DFT results

- KH2PO4 (Fdd2): HSE unit cell dimension a 10.60 Å, lattice parameter b 10.69 Å, c-axis length 7.019 Å, calculated density 2.272 g/cm^3, average nearest-neighbor distance 1.429 Å; vs measured: a = 10.44, b = 10.53, c = 6.9 Å (diffraction, on the paper's own axes); KH2PO4 (I-42d): density = 2.34 g/cm³ (single crystal, at 273 or 293 K)
- tantalum niobium molybdenum sulfide TaNb2MoS8 (P-6m2): r2SCAN+D3(BJ) unit cell dimension a 3.287 Å, c-axis length 24.45 Å, calculated density 5.220 g/cm^3, average nearest-neighbor distance 2.452 Å, shortest bond length from Mo to its first coordination sphere 2.429 Å, longest Mo bond length in the first coordination shell 2.429 Å
- Sn2Ge2SSe3 (I4/mmm): r²SCAN unit cell dimension a 5.771 Å, c-axis length 11.59 Å, calculated density 5.606 g/cm^3, average nearest-neighbor distance 2.861 Å, shortest bond length from S to its first coordination sphere 2.819 Å, longest S bond length in the first coordination shell 2.886 Å
- Co-Pd-Ni compound Co5Pd2Ni5 (C2/m): r²SCAN unit cell dimension a 10.52 Å, lattice parameter b 3.635 Å, c-axis length 8.004 Å, calculated density 9.682 g/cm^3, average nearest-neighbor distance 2.436 Å, conventional unit-cell parameter β 116.2 deg
- Cs2GeCl5Br (I4mm): HSE unit cell dimension a 7.520 Å, c-axis length 10.47 Å, calculated density 3.340 g/cm^3, average nearest-neighbor distance 2.644 Å, shortest bond length from Cl to its first coordination sphere 2.295 Å, longest Cl bond length in the first coordination shell 2.307 Å
- Ge2SiN4 (I-42d), -1% uniaxial strain along [001]: HSE unit cell dimension a 6.731 Å, c-axis length 6.525 Å, calculated density 5.153 g/cm^3, average nearest-neighbor distance 1.765 Å, shortest bond length from Ge to its first coordination sphere 1.840 Å, longest Ge bond length in the first coordination shell 1.842 Å
- cubic Laves phase Au2Pb: r²SCAN unit cell dimension a 8.045 Å, calculated density 15.34 g/cm^3, average nearest-neighbor distance 3.008 Å, shortest bond length from Pb to its first coordination sphere 3.335 Å, longest Pb bond length in the first coordination shell 3.484 Å; vs measured: a = 7.94 Å (MgCu2 type)
- Co-Al compound Co2Al3 (P63/mmc), at a pressure of 6 GPa: r²SCAN unit cell dimension a 3.893 Å, c-axis length 10.49 Å, calculated density 4.797 g/cm^3, average nearest-neighbor distance 2.287 Å, average distance from the Co site to its 8 nearest neighbors 2.382 Å
- Li2InAlSSe3 (P1): HSE unit cell dimension a 5.825 Å, lattice parameter b 5.882 Å, c-axis length 6.890 Å, calculated density 3.710 g/cm^3, average nearest-neighbor distance 2.386 Å
- NbCu2CoAl2 (Pmma), +2% uniaxial strain along [010]: r²SCAN unit cell dimension a 4.181 Å, lattice parameter b 2.901 Å, c-axis length 12.94 Å, calculated density 7.043 g/cm^3, average nearest-neighbor distance 2.489 Å, shortest bond length from Cu to its first coordination sphere 2.445 Å
- Fe-Ru-Al compound FeRu3Al12 (Amm2), -2.25% isotropic strain within the (001) plane: r²SCAN unit cell dimension a 6.324 Å, lattice parameter b 8.892 Å, c-axis length 9.217 Å, calculated density 4.375 g/cm^3, average nearest-neighbor distance 2.387 Å, shortest bond length from Al to its first coordination sphere 2.341 Å
- Ti-Fe-Al compound TiFe3Al2 (P4/mmm), -3.6% isotropic strain within the (001) plane: GGA-PBEsol unit cell dimension a 2.778 Å, c-axis length 8.847 Å, calculated density 6.553 g/cm^3, average nearest-neighbor distance 2.451 Å, shortest bond length from Ti to its first coordination sphere 2.455 Å, longest Ti bond length in the first coordination shell 2.455 Å
- TiVCr2N4 (Pmm2): GGA-PBEsol (remark: doubtful) unit cell dimension a 2.953 Å, lattice parameter b 4.109 Å, c-axis length 5.713 Å, calculated density 6.201 g/cm^3, average nearest-neighbor distance 2.032 Å, shortest bond length from Cr to its first coordination sphere 2.010 Å
- CuClI (P-1), +1.5% uniaxial strain along [100]: r2SCAN+D3(BJ) unit cell dimension a 4.160 Å, lattice parameter b 6.430 Å, c-axis length 6.697 Å, calculated density 4.820 g/cm^3, average nearest-neighbor distance 2.371 Å, shortest bond length from Cl to its first coordination sphere 2.281 Å
- CoPt3Ni4 (Imm2), -1% biaxial strain in the (100) plane: GGA-PBEsol unit cell dimension a 3.635 Å, lattice parameter b 3.672 Å, c-axis length 14.62 Å, calculated density 14.95 g/cm^3, average nearest-neighbor distance 2.535 Å, shortest bond length from Pt to its first coordination sphere 2.516 Å
- titanium vanadium oxide TiVO4 (I-4m2), +1.5% isotropic strain within the (001) plane: r²SCAN unit cell dimension a 3.810 Å, c-axis length 9.247 Å, calculated density 4.029 g/cm^3, average nearest-neighbor distance 1.932 Å, shortest bond length from Ti to its first coordination sphere 1.943 Å, longest Ti bond length in the first coordination shell 1.990 Å
- ruthenium oxide RuO4 (C2/c), +2% isotropic strain within the (001) plane: r2SCAN+D3(BJ) unit cell dimension a 9.327 Å, lattice parameter b 4.393 Å, calculated density 3.656 g/cm^3; vs measured: unstrained RuO4 (monoclinic, C2/c): density = 3.29 g/cm³ (relative density)
- scandium copper germanide Sc2Cu6Ge (C2/m), under uniaxial strain of -1.5% in the [100] direction: r²SCAN unit cell dimension a 8.407 Å, lattice parameter b 5.275 Å, c-axis length 5.863 Å, calculated density 7.035 g/cm^3, average nearest-neighbor distance 2.441 Å, shortest bond length from Sc to its first coordination sphere 2.719 Å
- Co3Pd (Pmmn): r²SCAN unit cell dimension a 4.112 Å, lattice parameter b 5.146 Å, c-axis length 4.496 Å, calculated density 9.889 g/cm^3, average nearest-neighbor distance 2.478 Å
- Nb-Co-Pt-Al compound Nb4CoPtAl6 (P-3m1): r²SCAN unit cell dimension a 5.155 Å, c-axis length 7.876 Å, calculated density 7.214 g/cm^3, average nearest-neighbor distance 2.561 Å, shortest bond length from Al to its first coordination sphere 2.421 Å, longest Al bond length in the first coordination shell 2.984 Å
- zinc mercury vanadium oxide ZnHgV2O7 (C2), C2 site ordering, fraction of unlike pairs = 100%: r²SCAN unit cell dimension a 7.074 Å, lattice parameter b 8.585 Å, c-axis length 4.947 Å, calculated density 5.460 g/cm^3, average nearest-neighbor distance 1.784 Å
- molybdenum phosphide MoP (P63/mmc), +2% isotropic strain within the (0001) plane: r²SCAN unit cell dimension a 3.295 Å, c-axis length 6.320 Å, calculated density 7.095 g/cm^3, average nearest-neighbor distance 2.473 Å, shortest bond length from Mo to its first coordination sphere 2.473 Å, longest Mo bond length in the first coordination shell 2.473 Å; vs measured: unstrained MoP (P-6m2): density = 7.34 g/cm³
- PbGe7SeTe7 (Cm), under uniaxial strain of -3% in the [100] direction: r²SCAN unit cell dimension a 14.70 Å, average nearest-neighbor distance 2.782 Å
- LaTeO (Cmce), +1.5% isotropic strain within the (001) plane: r²SCAN unit cell dimension a 14.33 Å, lattice parameter b 6.453 Å, c-axis length 6.278 Å, calculated density 6.466 g/cm^3, average nearest-neighbor distance 2.561 Å, shortest bond length from O to its first coordination sphere 2.440 Å